## L12 PdAu3
r²SCAN results
atomic volume: 16.8 Å³ per atom

## rock-salt RbF (space group #225)
r²SCAN results
incompressibility: 30 GPa
experiment: bulk modulus = 26.2 GPa (rocksalt, 293 K)

## Bi4Si3O12 (space group #220)
optB88-vdW results
isotropic shear modulus: 52.9 GPa
isotropic Young's modulus: 126 GPa
polycrystalline Poisson's ratio ν: 0.192
second-order elastic constant C11: 146 GPa
second-order elastic constant C12: 29.3 GPa
second-order elastic constant C13: 29.3 GPa

## pyrochlore Y2Ti2O7 (space group Fd-3m)
rev-vdW-DF2 results
incompressibility: 194 GPa
experiment: bulk modulus = 170.7 GPa (single crystal, resonant ultrasound spectroscopy)

## marcasite-type CrSb2
r2SCANh results
Cr spin magnetic moment ms: 3.35 Bohr magnetons
experiment: ordered moment = 1.94 μB (marcasite/loellingite type, for Cr, 4 K, neutron diffraction)

## TlCl (space group #221)
HSEsol results
εs: 65.8
experiment: static permittivity = 31.9 (cubic, at 2 MHz)

## Cs2ZnGe3Te8 (space group P212121)
vdW-DF2 results
heat of formation: -0.44 eV/atom

## CuNb3O8 (space group #14)
BEEF-vdW results
theoretical E_gap: 0.87 eV
experiment: band gap = 1.3 eV (300 K)

## diamond cubic Si (space group Fd-3m)
OFR2 results
speed of sound for longitudinal waves: 8.86 km s⁻¹
transverse sound speed cT: 5.31 km s⁻¹
Debye temperature θD: 642 K
experiment: longitudinal speed of sound = 9 km/s (cubic), transverse speed of sound = 5.34 km/s, Debye temperature = 645 K (single crystal, 280 K)

## Na2CdGe2S6 (space group #9)
B3LYP results
lattice parameter a: 7.597 Å
unit-cell edge length b: 12.941 Å
c-axis lattice parameter: 11.980 Å
angle between the a and c axes: 99.90 deg

## TiOBr (space group #59)
r²SCAN results
atomic volume: 19.4 Å³ per atom
experiment: volume = 18.77 Å³/atom (diffraction)

## D03 Fe3Al
revPBE+D3 results
incompressibility: 191 GPa
experiment: bulk modulus = 147 GPa (sound velocities)

## zircon DyVO4, on the r2SCAN structure
PBE0 results
remark: 4f levels left out
theoretical E_gap: 5.25 eV
experiment: optical gap = 3.72 eV (roughly, at an unstated temperature, by diffuse reflectance, on a polycrystal)

## YNiSi3 (space group #65)
r²SCAN results
atomic volume: 16.2 Å³ per atom
experiment: YNiSi3 (Amm2): volume = 16.59 Å³/atom (diffraction)

## 1T-ZrSe2 (space group P-3m1)
vdW-DF2 results
remark: without LO-TO splitting
ω_max(Γ): 221 1/cm

## EuWO4 (space group #88)
RPBE results
εs: 14.5
experiment: static permittivity = 7.3 (scheelite type, at 450 kHz)

## rock-salt SrSe (space group #225)
HSEsol results
εs: 10.3
experiment: static permittivity = 8.5

## Ag3CuS2 (space group #141)
PBEsol results
atomic volume: 17.1 Å³ per atom
experiment: volume = 18.41 Å³/atom (diffraction)

## NaAsS2 (space group #14), on the r2SCAN structure
PBE0 results
theoretical E_gap: 2.70 eV
experiment: band gap = 2.23 eV

## Tl2Hg3Te4 (space group C2/c)
PBE results
theoretical Eg (direct): 0.78 eV
experiment: optical gap = 0.9 eV (at an unstated temperature)

## triclinic TlSbS2
PBEsol results
electronic contribution to the dielectric constant: 12.2
experiment: electronic permittivity = 10.732 (300 K, refractive index dispersion)

## defect chalcopyrite HgGa2S4 (space group #82)
r2SCANh results
atomic volume: 22.8 Å³ per atom
experiment: volume = 22.21 Å³/atom (diffraction)

## NbPt3 (space group P21/m)
r²SCAN results
heat of formation: -0.72 eV/atom

## LaNi12B6 (space group Cmc21)
LAK results
heat of formation: -0.29 eV/atom

## spinel ZnCo2O4
revPBE+D3 results
remark: the highest of several
LO(Γ) frequency: 647 1/cm

## rock-salt CaO
vdW-DF3-opt2 results
second-order elastic constant C33: 231 GPa
second-order elastic constant C44: 77.3 GPa
second-order elastic constant C66: 77.3 GPa
experiment: C44 = 81 GPa (single crystal, single-crystal ultrasonics)

## rock-salt HfN (space group Fm-3m)
r²SCAN results
incompressibility: 284 GPa
experiment: bulk modulus = 260 GPa

## CdCl2-type CoCl2 (space group #166)
r2SCAN+D4 results
lattice parameter a: 3.534 Å
c-axis lattice parameter: 17.321 Å
experiment: a = 3.56, c = 17.44 Å (C19)

## uvarovite (Ca3Cr2Si3O12)
HSE06 results
remark: in its own antiferromagnetic order
total magnetic moment per atom: 0.00 μ_B/atom

## Cs2CO3 (space group P21/c)
MACE-MPA-0 (a learned potential that was trained on PBE), at its own relaxed structure and not DFT's results
atomic volume: 23.0 Å³ per atom
experiment: volume = 21.21 Å³/atom (diffraction)

## BaLa2In2Se7 (space group #55)
r2SCANh results
heat of formation: -1.77 eV/atom

## Pb4(BO3)2(SO4) (space group #14)
LAK results
lattice parameter a: 7.023 Å
unit-cell edge length b: 16.129 Å
c-axis lattice parameter: 9.728 Å
angle between the a and c axes: 110.23 deg